Calculated properties

Q: What does LDA give for trigonal SnPb$_{2}$S$_{3}$ (tin lead sulfide) [P-3m1]?
A: The volume is 24.0 Å^3/atom.

Task: estimate the r²SCAN+D3(BJ) result for monoclinic C$_{4}$H$_{8}$N$_{2}$O$_{4}$ [C2/m] (pressure: 6 GPa).
Answer: volume 7.6 Å^3/atom
Experimentally, C4H8N2O4 (C2/m) at ambient pressure has a volume of 9.35 Å³/atom (diffraction).

Q: What does r²SCAN give for LaPtPO [P4/nmm]?
A: The volume is 18.1 Å^3/atom.

Task: estimate the HSE result for orthorhombic K$_{2}$Cu$_{2}$TiSe$_{4}$ (potassium copper titanium selenide) [C222].
Answer: volume 25.0 Å^3/atom

Task: estimate the HSE06+D3 result for C3H3BrO2 [Cmc21] (at 2 GPa).
Answer: volume 10.9 Å^3/atom
Measurements on C3H3BrO2 (Cmc21) at ambient pressure find a volume of 12.60 Å³/atom (291 K, diffraction).

Task: estimate the r²SCAN+D3(BJ)-ATM result for hexagonal CsRbNaAs (cesium rubidium sodium arsenide) [P6$_{3}$mc] (pressure: 4 GPa).
Answer: volume 31.2 Å^3/atom

Q: What does GGA-PBEsol give for CV2 [Pbcn] (at 5 GPa)?
A: The volume is 10.4 Å^3/atom.
As measured, CV2 (Pbcn) at ambient pressure has a volume of 10.99 Å³/atom (diffraction).

Task: estimate the rev-vdW-DF2 result for rhombohedral AsCaS$_{3}$ [R-3].
Answer: volume 24.7 Å^3/atom